DFT results

| Formula | Space group | System | expt. | Method | Remark | Result |
|---|---|---|---|---|---|---|
| MgAl | R-3m | -2% uniaxial strain along [1-100] | - | PBEsol | - | lowest optical-branch frequency at the BZ center (negative for an imaginary mode) 151.4 1/cm |
| LaTaO4 (lanthanum tantalate) | #13 | at the lattice parameters of YTaO4 | - | r2SCAN | doubtful | orientationally averaged effective hole mass (harmonic average) 1.191 mₑ |
| GaAl2BP4 | #25 | - | - | LDA | - | calculated VBM–CBM gap 0.67 eV |
| Ni2HgSn | #187 | - | - | SCAN | - | calculated VBM–CBM gap 0.00 eV |
| HfTi2MoO8 | #65 | - | - | r2SCAN | doubtful: it includes the strain energy of another functional's geometry | E_form -3.12 eV per atom |
| Sr2LaNbO6 | #123 | - | - | PBE | - | theoretical density 5.085 g cm⁻³; average nearest-neighbour interatomic distance 2.269 Å; a 4.350 Å; length of lattice vector c 8.680 Å; mean La-site bond distance (CN = 6) 2.264 Å |
| ZrSi3C2Ge2 | #6 | - | - | PBEsol | - | calculated VBM–CBM gap 0.00 eV |
| Tm3V2Ga6 | #59 | - | - | PBE | - | E_form -0.43 eV per atom |
| Nb2O5 (niobium pentoxide) | #139 | - | Nb2O5 (C2/c): volume 11.91 Å³/atom (diffraction) | vdW-DF-cx | - | volume per atom 19.0 Å³/atom |
| Sn3Ge3Si2 | #156 | 6 GPa | - | PBE | - | volume strain εV -9.637 % |
| HfNbSe2Te2 | #156 | - | - | rev-vdW-DF2 | - | volume per atom 26.5 Å³/atom |
| K6MgTe4 | #186 | - | - | PBE+D3(BJ) | - | orientationally averaged effective hole mass (harmonic average) 0.837 mₑ |
| NiPd | #187 | - | - | PET-OMat-S (machine-learned potential) | - | incompressibility 179 GPa |
| Hf2ZrNbO8 | #25 | biaxial ε∥ = -2.4%, (010) plane | - | LDA | doubtful | near-Fermi-level density of states (DOS, window half-width ≈ 0.4 eV) 0.245 states/eV per atom |
| α-tin monosulfide | - | biaxial ε∥ = +2.4%, (100) plane | unstrained SnS (orthorhombic, Pnma): smallest direct gap 1.3 eV (bulk) | r2SCAN | - | calculated lowest direct bandgap 1.448 eV |
| FePt2Li | #123 | - | - | PBE | not the ground state | net magnetic moment μ 0.95 μ_B/atom |